Computed values

TlO(OH) (Pmn21), (010) surface; r2SCAN; surface energy per unit area: 0.66 J/m²
InAsO3 (R3m), (12-32) surface; r2SCAN; surface energy per unit area: 0.84 J/m²
ordered W0.25Mo0.75 (Fm-3m), (311) surface; r2SCAN; work function φ: 3.91 eV
SrAl2SiO3N2 (P212121); r2SCAN; ρ_calc: 3.63 g cm⁻³; decomposition energy ΔEd (compound minus competing phases): 3 meV atom⁻¹; cohesive energy per atom: 6.08 eV atom⁻¹ [observed: density 3.701 g/cm³ (orthorhombic, calculated from lattice parameters)]
NaCuSe2 (Pnnm), (101) surface; r2SCAN (remark: may be polar); surface energy per unit area: 0.33 J/m²
Si2N3H (Cmc21); r2SCAN; bulk modulus: 116 GPa
Hg3S2F2 (I213), (110) surface; r²SCAN+rVV10; surface energy per unit area: 0.51 J/m²
rock-salt SnSe; r2SCAN; bulk modulus: 53 GPa [observed: SnSe (GeS-type orthorhombic (Phase I), Pnma): bulk modulus 39.8 GPa (powder, 300 K, EOS fit to synchrotron XRD P-V data)]
SrAl2Ge2O8 (P-3); r2SCAN; ρ_calc: 3.63 g cm⁻³; decomposition energy ΔEd (compound minus competing phases): 12 meV atom⁻¹; cohesive energy per atom: 5.70 eV atom⁻¹
half-Heusler ScAuSn (F-43m); r2SCAN; ρ_calc: 8.87 g cm⁻³; decomposition energy ΔEd (compound minus competing phases): -165 meV atom⁻¹; cohesive energy per atom: 4.39 eV atom⁻¹
BaSrSiO4 (P21/m); HSE06; calculated Eg^dir: 6.32 eV
TiIrGe (Ima2), (211) surface; r2SCAN; surface energy per unit area: 1.72 J/m²
α-PbO2-type GeO2; r2SCAN; bulk modulus: 263 GPa [observed: bulk modulus 256 GPa (powder, diamond-anvil X-ray diffraction)]
Cu3Nb2O8 (P-1); r²SCAN+U; ρ_calc: 5.59 g cm⁻³; decomposition energy ΔEd (compound minus competing phases): 16 meV atom⁻¹
Tl2NiMn2O6 (R-3); r²SCAN+U; E_f: -1.48 eV atom⁻¹
Sr2SiO4 (P-3m1); r2SCAN; E_f: -3.11 eV atom⁻¹ [observed: Sr2SiO4 (phase not stated): formation enthalpy -2304.5 kJ/mol, or -3.4121 eV/atom (298 K)]
SrPdSb (P-6m2); r2SCAN; ρ_calc: 6.40 g cm⁻³; decomposition energy ΔEd (compound minus competing phases): -35 meV atom⁻¹; DOS(EF): 0.50 per eV per atom
ordered Ga0.5Al0.5Sb (R3m); DD-RSH-CAM with spin-orbit coupling; calculated electronic band gap: 0.99 eV
Sr2GdMoO6 (P21/c); HSE06; calculated Eg^dir: 1.34 eV; ρ_calc: 6.18 g cm⁻³; decomposition energy ΔEd (compound minus competing phases): 17 meV atom⁻¹
Zr2AuBe2 (P4/mbm); r2SCAN; E_f: -0.44 eV atom⁻¹
SiSe (Cmc21); evGW0 from r²SCAN; evGW0 direct band gap: 1.54 eV
T-phase BiFeO3, (100) surface; r²SCAN+U; surface energy per unit area: 0.98 J/m²
ScAsTe (Pnma); HSE06; calculated Eg^dir: 0.67 eV; calculated band gap with SOC: 0.48 eV
Hf2TiN2 (C2/m), (20-1) surface; r2SCAN; surface energy per unit area: 1.78 J/m²